First-principles data

[GW (G0W0@PBE)] LiNaH2 in P4/mmm, No. 123, (001) plane strained biaxially by -2%: calculated E_gap = 5.68 eV
[PBE] Pb3S2Se in I4/mmm, No. 139, (001) plane strained biaxially by +2.4%: lowest zone-centre optic mode frequency (negative when imaginary) = -67.66 cm⁻¹
[PBEsol] Cu3O4 in Fd-3m: electronic density of states near the Fermi level (within about 0.4 eV) = 0.850 states/eV per atom, spin polarisation near the Fermi level = 19.67 %, maximum local spin moment = 0.504 μB
[MACE-MPA-0 (machine-learned potential)] Zr3Ge3N8 in Imm2, +1% uniaxial strain along [001]: ΔE vs. the undeformed cell = 0.423 meV atom⁻¹, uniaxial normal stress (compression negative) = 1.029 GPa
[MS2] Ba2RuTaO6 in P4/mmm: magnetic moment = 0.11 μ_B/atom
[PBE+D3(BJ)] NbSeTe in P-6m2, No. 187: electronic density of states near the Fermi level (within about 0.2 eV) = 1.073 states/eV per atom, G_Hill = 15.15 GPa, Hill-averaged Young's modulus = 41.01 GPa, stiffness matrix element C11 = 86.00 GPa, stiffness matrix element C12 = 61.14 GPa, stiffness matrix element C13 = 16.49 GPa
[rev-vdW-DF2] Mo2Se3Te in P3m1, No. 156, (0001) plane strained biaxially by +0.8%: atomic volume = 21.9 Å3/atom
[LDA] GeSi3C3Sn in Pm, No. 6, (010) plane strained biaxially by -1.6%: atomic volume = 13.3 Å3/atom
[PBE] Cd6Mg2S3Se5 in Cm, No. 8, (001) plane strained biaxially by -2%: atomic volume = 27.1 Å3/atom
[PBEsol] RbCsCl2 in P-3m1, No. 164: unit-cell edge length a = 4.624 Å, cell parameter along the c axis = 8.180 Å, density = 3.172 g/cm3, average nearest-neighbor distance = 3.331 Å, distance from rubidium to the closest atom in its first coordination shell = 3.298 Å, distance from rubidium to the furthest atom in its first coordination sphere = 3.298 Å
[WC] CoCu in P-6m2, -2.4% biaxial strain in the (11-20) plane, other dimensions held: calculated E_gap = 0.00 eV
[LDA] Al3Co2Ag in P2/m, No. 10: atomic volume = 12.7 Å3/atom
[GFN1-xTB (tight binding)] fluorite-type cobalt disilicide, -1% uniaxial strain parallel to [111]: lowest zone-centre optic mode frequency (negative when imaginary) = 310.6 cm⁻¹
[PBE] wurtzite indium monoantimonide, +2.4% uniaxial strain parallel to [11-20]: lowest zone-centre optic mode frequency (negative when imaginary) = 28.63 cm⁻¹
[r2SCAN] MnP-type nickel monosilicide, (100) plane strained biaxially by +2.4%: atomic volume = 12.3 Å3/atom [lab value: unstrained NiSi (Pnma): volume 12.15 Å³/atom (diffraction)]
[PW91] orthorhombic lanthanum scandium oxide: energy per atom referenced to the I4/mcm structure = -46.73 meV atom⁻¹
[r2SCAN] Hg4S3Te in I-42m, No. 121, (001) plane strained biaxially by +2.4%: atomic volume = 28.6 Å3/atom
[PBE+D3(BJ)] LiTa2O5 in Pmmn, on the lattice of LiV2O5: electronic density of states near the Fermi level (within about 0.4 eV) = 0.194 states/eV per atom
[PET-MAD-S 1.6+D3(BJ) (machine-learned potential)] ScYN2 in P-1, No. 2: enthalpy of formation = -2.12 eV/atom
[PBE] ZrHf3O8 in P-4m2, No. 115, (110) plane strained biaxially by +2%: ΔE vs. the undeformed cell = 9.478 meV atom⁻¹, ⟨σ∥⟩ (tension positive) = 6.734 GPa
[PBE] NbTaC2 in P-6m2, No. 187, (11-20) plane strained biaxially by +1.2%: out-of-plane strain normal to (11-20) = -0.734 %
[LDA] lead zirconate titanate 50/50 in Imm2, No. 44, +2.25% [001]/[010] shear strain: calculated E_gap = 2.38 eV
[PET-OMat-S (machine-learned potential)] TlGeI3 in R3m, No. 160: enthalpy of formation = -0.56 eV/atom
[r2SCAN+D3(BJ)-ATM] LiSiNO in Pca21, -1.2% uniaxial strain along [010]: hole eff. mass (directional harmonic avg.) = 2.132 m_0, ΔE vs. the undeformed cell = 0.689 meV atom⁻¹, uniaxial normal stress (compression negative) = -1.987 GPa
[HSE06@PBE] Na2LiAlH6 in Fm-3m, +1% uniaxial strain along [110]: calculated direct band gap = 3.855 eV
[PBE+U] Cr3LiCs2F12 in R-3m, No. 166: magnetic moment = 0.50 μ_B/atom
[PET-OMAD-S (machine-learned potential)] MoSiC2 in Amm2, Pm order with 67% unlike pairs: atomic volume = 11.5 Å3/atom
[MACE-MPA-0 (machine-learned potential)] zinc-blende ZnS in F-43m, No. 216, +1.5% [110]/[001] shear strain: ΔE vs. the undeformed cell = 0.664 meV atom⁻¹, τ = 0.698 GPa
[HSE06@PBE] InBr3 in R-3c: calculated E_gap = 2.01 eV
[Tersoff (force field)] Si5C3 in P-43m, No. 215, (001) plane strained biaxially by +1.5% (remark: without LO-TO splitting): ω_max(Γ) = 1439 cm⁻¹
[rigid-ion Morse (force field)] GeSiO4 in Cmmm, No. 65, ε = +2% along [100], all other strain components zero: ΔE vs. the undeformed cell = 4.794 meV atom⁻¹, uniaxial normal stress (compression negative) = 8.363 GPa
[r2SCAN] FeBaO3 in P6_3/mmc, No. 194: electronic density of states near the Fermi level (within about 0.2 eV) = 0.292 states/eV per atom, spin polarisation near the Fermi level = -100 %, maximum local spin moment = 1.732 μB